First-principles data

4H-zinc sulphide, under uniaxial strain of +1% in the [0001] direction by HSE06 → average Poisson strain 0.029 %
Li7O2I3 in I4/mmm, no. 139, constrained to the Li7O2Br3 lattice by DD-r2SCANH → calculated lowest direct bandgap 6.556 eV
Sc4S4TeSe in C2/m, no. 12 by MGGAC (remark: doubtful) → directionally averaged hole effective mass (harmonic mean) 0.685 m₀
indium(III) antimonide in Cmcm, no. 63, under biaxial strain of +2.4% in the (010) plane by AM05 → DOS within ~0.4 eV of EF 0.441 states/eV per atom
Au2SiS3 in Cc, on the lattice of Au2GeS3 by PBEsol (remark: without LO-TO splitting) → highest phonon wavenumber at q = 0 (without LO–TO splitting) 535 cm^-1
V4SiC2S in P-6m2, no. 187, constrained to the Ti4SiC2S lattice by HSE06 → calculated electronic band gap 0.00 eV
TiNbAu in P-3m1 by OFR2 → DOS within ~0.2 eV of EF 0.686 states/eV per atom
Ag2H6As2IBr in Pm, no. 6 by PBEsol → lowest zone-center optical phonon frequency (negative if imaginary) 20.73 cm^-1, mean clamped-ion dielectric constant 4.731, long-wavelength refractive index n∞ averaged over polarisation directions 2.175
BiYK2Se4 in P2/m, no. 10 by mBEEF → average volume per atom 30.2 Å³/atom
Lu3LaN2Se2F2 in Cm, no. 8, under biaxial strain of -0.5% in the (010) plane by PET-MAD-S 1.6 (machine-learned potential) → total energy per atom referenced to zero strain 0.443 meV/atom, average in-plane stress (σxx + σyy)/2 (tensile > 0) -0.745 GPa
AgNCO in P21/m by PET-MAD-S 1.6+D3(BJ) (machine-learned potential) (remark: without LO-TO splitting) → highest phonon wavenumber at q = 0 (without LO–TO splitting) 2213 cm^-1; vs measured: highest zone-centre phonon = 2152 cm⁻¹ (powder, FT-IR absorption)
Zn6Zr4NbTi in I4/mmm, no. 139 by r2SCAN → DOS within ~0.4 eV of EF 0.593 states/eV per atom, highest phonon frequency at q = 0 for the cell used in the calculation 249.6 cm^-1
Ag2YBa in P4/mmm, no. 123 by vdW-DF-cx → average volume per atom 26.8 Å³/atom
HfSnS4 in P-3m1 by r2SCAN+rVV10 → calculated lowest direct bandgap 2.026 eV
MgLiCsO2 in C2/m, no. 12 by r2SCAN+D4 → average volume per atom 15.2 Å³/atom
fluorite-type Ga2Pt in Fm-3m, no. 225, uniaxial ε_[001] = +2%, ε⊥ = 0 by PBEsol → basal-plane resistivity scaling figure of merit (ρ0λ) 8.348 10⁻¹⁶ Ω m², c-axis resistivity–mean free path product 7.776 10⁻¹⁶ Ω m², total energy per atom referenced to zero strain 3.205 meV/atom, σ (uniaxial, tension positive) 2.884 GPa
Al2CuPt3 in P4/mmm, no. 123 by optB86b-vdW → DOS within ~0.2 eV of EF 0.296 states/eV per atom
BeRbCl3 in Cmc21, no. 36, under uniaxial strain of +2.4% in the [001] direction by r2SCAN+D3(BJ) (remark: without LO-TO splitting) → highest phonon wavenumber at q = 0 (without LO–TO splitting) 637 cm^-1
zinc-blende indium(III) phosphide in F-43m, no. 216, [110], [001] shear strain component = +2.4% by PET-OMAD-S (machine-learned potential) → average κL at 300 K 56.30 W m⁻¹ K⁻¹, mean κ_lat of the monoisotopic crystal at T = 300 K 56.83 W m⁻¹ K⁻¹; vs measured: unstrained InP (zincblende, F-43m): thermal conductivity = 70 W/(m K) (298 K)
Al2In2Te3S3 in Cm, no. 8 by BEEF-vdW → calculated electronic band gap 0.40 eV
Ag2PdNiO4 in P2/m, no. 10 by PET-OMAD-S (machine-learned potential) → θD from the mean sound velocity 320.6 K
MoNb in Fd-3m, no. 227 by PET-OMAD-S (machine-learned potential) → formation energy from the elements -0.08 eV/atom
aluminium vanadate in F-43m, no. 216 by BLYP+U → lowest zone-center optical phonon frequency (negative if imaginary) 33.66 cm^-1, mean clamped-ion dielectric constant 2.562, long-wavelength refractive index n∞ averaged over polarisation directions 1.601, optical birefringence (extraordinary minus ordinary) 0.000
Zr2Ti2N3 in C2/m, no. 12 by PBEsol → DOS within ~0.2 eV of EF 0.368 states/eV per atom, G_VRH 118.5 GPa, VRH Young's modulus 301.5 GPa, polycrystalline Poisson's ratio ν (Hill average) 0.272, isotropic aggregate VP 7.715 km/s, S-wave velocity of the polycrystalline material 4.315 km/s
PbPt2Sc in Fm-3m, no. 225 by r2SCAN → formation energy from the elements -0.73 eV/atom
Sc2Cu2STe3 in C2, no. 5, under biaxial strain of +1.5% in the (100) plane by HSE06 → average volume per atom 23.9 Å³/atom
NbBiBa2O6 in R-3, no. 148, under biaxial strain of -1% in the (0001) plane by r2SCAN → a 6.034 Å, unit-cell parameter c 14.87 Å, calculated density 7.146 g/cm^3, average nearest-neighbour interatomic distance 2.169 Å, minimum distance from O to its nearest neighbors 1.993 Å, longest O–neighbour distance in the first coordination sphere 1.993 Å
Ca2LiSbO in P4/mmm, no. 123 by PBEsol (remark: without LO-TO splitting) → highest phonon wavenumber at q = 0 (without LO–TO splitting) 321 cm^-1
W3Ru2CN4 in P3m1, no. 156 by HSE06 → maximum site-projected spin moment 1.507 μB
Al4V2Hf in I4/mmm, no. 139 by PBEsol+DMFT → largest local d moment surviving at long times in the paramagnet 0.299 μB, largest instantaneous d-electron local moment 1.932 μB, effective mass enhancement 1.248
CsPS2 in R-3m, no. 166 by PBEsol → bulk modulus 50 GPa
Pd2Co5Mn in I4/mmm, no. 139 by MACE-MPA-0 (machine-learned potential) → average volume per atom 12.5 Å³/atom